DFT results

ThCl2F2 in I4/m by r2SCAN+rVV10 -> density 4.98 g/cm³, energy above competing phases 14 meV/atom, cohesive energy 5.66 eV/atom
orthorhombic CsCuZn2Se3 in Ama2, #40 by HSE06 hybrid DFT -> computed least direct gap 1.23 eV, density 5.30 g/cm³, energy above competing phases 46 meV/atom
tetragonal ZnIBr in I-42d, #122 by r2SCAN meta-GGA -> formation energy -0.86 eV per atom
cubic perovskite CaNiH3 by r2SCAN meta-GGA -> energy above competing phases -22 meV/atom, states at Fermi level 0.16 per eV per atom
RbTaF6 in Fm-3m by HSE06 hybrid DFT -> computed band gap 8.81 eV
olivine FePO4 in Pnma, #62 by r2SCAN+U -> largest atomic moment 3.97 μB, magnetisation 0.00 T, lead of parallel spins over the best other order -56.3 meV per magnetic atom [lab value: ordered moment 4.15 μB (for Fe, at 2 K, by neutron diffraction, on a powder)]
cubic LuIr3B in Pm-3m, #221 by DFT (PBE) -> density 17.15 g/cm³, energy above competing phases -9 meV/atom, cohesive energy 7.14 eV/atom, states at Fermi level 0.49 per eV per atom
tetragonal Cu2ZnSnS4 in I-4, #82 by r2SCAN meta-GGA -> volume 19.8 Å³ per atom [lab value: volume 20.02 Å³/atom (293 K, diffraction)]
orthorhombic LaRhAl4 in Pmma, #51, treated as non-magnetic by r2SCAN meta-GGA -> bulk modulus 94 GPa
Fe3GaF12 in R-3c by DFT (PBEsol) -> lead of the best altermagnetic order over the best other 57.8 meV per magnetic atom, mean altermagnetic splitting 0.001 eV, largest altermagnetic splitting 0.01 eV
cubic Na3TaS4 in I-43m, #217 by HSE06 hybrid DFT -> computed least direct gap 3.11 eV
cubic Laves phase LaAl2 in Fd-3m, #227 by r2SCAN meta-GGA -> bulk modulus 70 GPa, shear modulus 48 GPa, Young's modulus 118 GPa [lab value: bulk modulus 69 GPa]
monoclinic Fe6BC in P2_1/m, #11 by r2SCAN meta-GGA -> volume 9.8 Å³ per atom
trigonal SnO2 in P-3m1, #164 by r2SCAN+rVV10 -> formation energy -1.71 eV per atom [lab value: SnO2 (tetragonal, P42/mnm): formation enthalpy -1.9956 eV/atom (298 K)]
cubic Co3O4 by r2SCAN meta-GGA -> net magnetic moment 0.00 μB per atom
hexagonal YSi2 by r2SCAN meta-GGA -> density 4.20 g/cm³, energy above competing phases 94 meV/atom, cohesive energy 5.03 eV/atom, states at Fermi level 0.61 per eV per atom [lab value: density 4.265 g/cm³ (hexagonal, X-ray)]
cubic MgRu2Sb in Fm-3m, #225 by derived from the RPA on formation and cohesion (on PBEsol's orbitals) -> formation energy per Mg atom by the RPA -0.98 eV
TbYCl6 in P-6 by vdW-DF-cx -> formation energy -2.49 eV per atom
orthorhombic CsPbBr3 in Cmcm, #63 by HSEsol -> volume 40.8 Å³ per atom [lab value: CsPbBr3 (Pnma): volume 39.66 Å³/atom (293 K, diffraction)]
cubic Cs2ThBr6 in Fm-3m, #225 by r2SCAN+rVV10, harmonic -> lowest optical phonon at Γ (negative if imaginary) by r2SCAN 16 cm⁻¹, highest phonon at Γ without the LO shift by r2SCAN 193 cm⁻¹, lowest phonon among the waves that double the cell (negative if imaginary) by r2SCAN 19 cm⁻¹, most imaginary phonon (negative, or 0 if there is none) by r2SCAN 0 cm⁻¹, top of the phonon spectrum by r2SCAN 213 cm⁻¹, mean phonon frequency by r2SCAN 81 cm⁻¹
hexagonal BaCuP in P6_3/mmc, #194 by r2SCAN+rVV10 -> formation energy -0.90 eV per atom
trigonal CsNaH2 in P3_121, #152 by r2SCAN meta-GGA -> density 2.55 g/cm³, energy above competing phases 22 meV/atom, cohesive energy 1.86 eV/atom
BaCu4Sn2 in R-3m by r2SCAN meta-GGA -> computed band gap 0.00 eV
Na2ZnTiO4 in P2/c by r2SCAN meta-GGA -> volume 10.6 Å³ per atom
orthorhombic MnB2O4 in Ama2, #40 by r2SCAN+U -> volume 8.4 Å³ per atom
hexagonal ScAuGe in P6_3mc, #186 by r2SCAN meta-GGA -> Bader charge of Au -1.26 e
LaSbSiO6 in P21/m by r2SCAN meta-GGA -> volume 13.4 Å³ per atom
cubic NbRe2Sb in Fm-3m, #225, (100) surface plane by r2SCAN+rVV10 -> surface energy 0.91 J/m²
rhombohedral KLaTe2 in R-3m, #166 by r2SCAN+rVV10 -> density 4.69 g/cm³, energy above competing phases -90 meV/atom, cohesive energy 4.28 eV/atom
cubic ScWI6 in Fm-3m, #225 by r2SCAN+rVV10 -> largest atomic moment 1.96 μB, magnetisation 0.00 T, lead of parallel spins over the best other order -50 meV per magnetic atom
orthorhombic KB2H7 in Iba2, #45 by r2SCAN meta-GGA -> formation energy -0.27 eV per atom
Sc5OsSn3 in P63/mcm by r2SCAN meta-GGA -> volume 22.0 Å³ per atom